Calculated properties

Crystal	Symmetry	System	measured	Functional	Remark	Electrical resistivity at 300 K [μΩ·cm]
NiB	Cmcm	+1% biaxial strain in the (001) plane	unstrained NiB (Cmcm): resistivity = 50 μΩ cm (298 K)	GGA-PBEsol	-	10
Mo2WTa	Fm-3m, No. 225	-	-	GGA-PBEsol	doubtful	5
hexagonal VB2	-	-	resistivity = 23 μΩ cm (AlB2 type)	GGA-PBEsol	-	8
hcp Ag	-	-	Ag (fcc, Fm-3m): resistivity = 1.62 μΩ cm (293 K)	r2SCAN meta-GGA	-	2
hcp Lu	-	-	resistivity = 58.2 μΩ cm (hcp, 298 K)	GGA-PBEsol	-	39
MgRh	Pm-3m, No. 221	in the unit cell of RhAl	-	r2SCAN meta-GGA	-	3
B2 AlRu	-	-	resistivity = 14.3 μΩ cm (polycrystal, 300 K, van der Pauw)	GGA-PBEsol	-	7
TiN	-	[110] axis strained by -3.6%, remaining dimensions unchanged	unstrained TiN (Fm-3m): resistivity = 21.7 μΩ cm (bulk)	GGA-PBEsol	-	12
hexagonal close-packed Zn	-	-1.2% (0001) biaxial strain	unstrained Zn (hcp, P63/mmc): resistivity = 5.916 μΩ cm (polycrystal, 293 K)	GGA-PBEsol	-	5
MoWCSi	P3m1, No. 156	-	-	r2SCAN meta-GGA	-	23
TaHfN2	P-3m1, No. 164	-	-	GGA-PBEsol	doubtful	23
TaWC	P3m1	-	-	r2SCAN meta-GGA	-	12